HfO2 (hafnium dioxide) (space group I4_1/amd), on the lattice of TiO2 | GW (G0W0@PBE) | calculated band gap: 6.31 eV [experiment: unstrained HfO2 (phase not stated): band gap 5.68 eV (approximate value)]
Cs2Au2Br5I (space group Fmm2) | PBE0 | calculated band gap: 1.69 eV
H4MnO2BrCl (space group Cm) | r2SCAN | calculated band gap: 3.19 eV
CdHgTe2 (space group P4/mmm) | r2SCAN | calculated band gap: 0.00 eV
As, sheet, +3% uniaxial strain in its plane, at right angles to a shortest lattice vector | revTPSS | calculated band gap: 0.82 eV
α-cristobalite germanium oxide, -1.6% biaxial strain in the (001) plane | HSE06 | calculated band gap: 4.97 eV [experiment: unstrained GeO2 (rutile, P42/mnm): band gap 4.68 eV (10 K, optical absorption)]
MgCdSSe (space group R3m) | HSE06@PBE | calculated band gap: 2.61 eV
rock-salt InAs (space group Fm-3m) | rSCAN | calculated band gap: 0.00 eV [experiment: InAs (phase not stated): band gap 0.36 eV (direct, approximate value)]
B1 baria | PBEsol | calculated band gap: 1.85 eV [experiment: band gap 3.98 eV (NaCl structure, 2 K, direct, at X)]
Cd2SiO4 (cadmium orthosilicate) (space group I4/mmm), on the lattice of Ca2SiO4 | PBE+U | calculated band gap: 0.69 eV
ZrTi3Si8 (space group C222), +1.5% biaxial strain in the (001) plane | LAK | calculated band gap: 0.00 eV
antiperovskite Mn3AlN | PBEsol | calculated band gap: 0.00 eV [experiment: band gap 0 eV (a metal, no gap)]
Ag3In3Bi2 (space group Pm), at 1.5 GPa | PBEsol | calculated band gap: 0.00 eV
CuBiS2 (space group P3m1), at 2 GPa | PBE | calculated band gap: 0.00 eV [experiment: CuBiS2 (Pnma) at ambient pressure: band gap 1.65 eV]
AuAlSb4O12 (space group P2/m) | AM05 | calculated band gap: 0.00 eV
TaTi3S8 (space group P-3m1) | r2SCAN+rVV10 | calculated band gap: 0.00 eV
HfSSe (space group Cm) | rVV10 | calculated band gap: 0.72 eV
2H-germanium carbide | PBE | calculated band gap: 2.39 eV
CdZnSeTe (space group Pmm2) | GW (G0W0@PBE) | calculated band gap: 1.44 eV
PdCo3GeSi3 (space group R3) | vdW-DF-C09 | calculated band gap: 0.00 eV
CdZn2Te3 (space group P3m1) | HSE06+D3(BJ) | calculated band gap: 1.61 eV
Sc2InN3 (space group P4/mmm) | r2SCAN | calculated band gap: 0.67 eV
WMoO6 (space group P4mm) | r2SCAN | calculated band gap: 0.48 eV
InB2PAs2 (space group P3m1) | HSE06 | calculated band gap: 0.52 eV